{"formula": "rutile VO2", "sg": "P42/mnm", "case": "(100) surface, 11.3 Å film", "xc": "r2SCAN", "calculated band gap [eV]": 0.0, "measured": "bulk VO2 (monoclinic): band gap 0.7 eV (semiconducting phase below 67 C)"}
{"formula": "intermetallic Zr3Co", "sg": "Cmcm", "xc": "OFR2", "calculated band gap [eV]": 0.0}
{"formula": "(10-11) intermetallic Mg2In3 surface", "sg": "R-3m", "case": "11.5 Å thick", "xc": "EV93", "calculated band gap [eV]": 0.0}
{"formula": "strontium indium oxide (Sr3InO)", "sg": "P6_3/mmc", "case": "(10-10) surface plane, 12.6 Å thick", "xc": "WC", "calculated band gap [eV]": 0.0}
{"formula": "BiCoO3", "sg": "Pnma", "case": "(100) surface, 10.9 Å film", "xc": "HSE06", "calculated band gap [eV]": 1.8, "measured": "bulk BiCoO3 (tetragonal perovskite, P4mm): band gap 1.7 eV (powder, soft X-ray emission and absorption)"}
{"formula": "calcium ruthenium oxide (Ca4RuO6)", "sg": "R-3c", "xc": "PBEsol+DMFT", "calculated band gap [eV]": 0.6}
{"formula": "Na4GaI5", "sg": "C2/m", "xc": "HISS", "calculated band gap [eV]": 4.1}
{"formula": "Hf2S3Se", "sg": "Pm", "xc": "GW (G0W0 from r2SCAN)", "calculated band gap [eV]": 1.7}
{"formula": "Li2TiN2", "sg": "P-3m1", "case": "(11-20) surface, 4.6 Å film", "xc": "HSE06", "calculated band gap [eV]": 2.0}
{"formula": "tetragonal SnTiO3", "xc": "GW (G0W0 from HSE06)", "calculated band gap [eV]": 3.0, "measured": "SnTiO3 (R-3): band gap 1.82 eV (powder, diffuse reflectance)"}
{"formula": "zirconium niobium antimonide (ZrNbSb)", "sg": "Pnma", "case": "(100) surface plane, 11.0 Å thick", "xc": "HSE06", "calculated band gap [eV]": 0.0}
{"formula": "Cs3Rb2AuBiSb", "sg": "R3m", "xc": "HSE06", "calculated band gap [eV]": 1.2}
{"formula": "zirconium chloride (ZrCl)", "sg": "P-3m1", "case": "ultrathin sheet, layer number N = 1", "xc": "HSE03", "calculated band gap [eV]": 0.0}
{"formula": "PtPb2", "sg": "I4/mcm", "case": "(100) surface, 7.0 Å film", "xc": "HSE06", "calculated band gap [eV]": 0.0}
{"formula": "CrRuIrGa", "sg": "F-43m", "case": "(110) surface, 6.3 Å film", "xc": "PBEsol+DMFT", "remark": "not the ground state", "calculated band gap [eV]": 0.0}
{"formula": "Ag4Al3", "sg": "Cm", "case": "(010) surface, 7.4 Å film", "xc": "vdW-DF-cx", "calculated band gap [eV]": 0.0}
{"formula": "intermetallic Sc3Rh4Zn", "sg": "R-3m", "xc": "HISS", "calculated band gap [eV]": 0.0}
{"formula": "Rh2B", "sg": "Pnma", "case": "(010) surface, 7.5 Å film", "xc": "HISS+SOC", "calculated band gap [eV]": 0.0}
{"formula": "Mg2SbPO6", "sg": "Cmcm", "xc": "HSE06", "calculated band gap [eV]": 4.6}
{"formula": "zirconium germanide (Zr2Ge)", "case": "film with its surfaces parallel to the (100) planes, ~10 Å thick, outermost Zr replaced by Ti", "xc": "HSE06", "calculated band gap [eV]": 0.0}
{"formula": "(10-10) intermetallic Sc4Rh2CoPd surface", "sg": "R-3m", "case": "5.2 Å thick", "xc": "HSE06", "calculated band gap [eV]": 0.0}
{"formula": "(11-20) CdHg3Se2Te2 surface", "sg": "R3m", "case": "6.7 Å thick", "xc": "HSE12", "calculated band gap [eV]": 1.8}
{"formula": "(110) Nb2Mo2CN3 surface", "sg": "P2/m", "case": "12.7 Å thick", "xc": "HSE06", "calculated band gap [eV]": 0.0}
{"formula": "(110) intermetallic K2Pt surface", "sg": "Fm-3m", "case": "10.6 Å thick", "xc": "vdW-DF3-opt1", "calculated band gap [eV]": 1.1}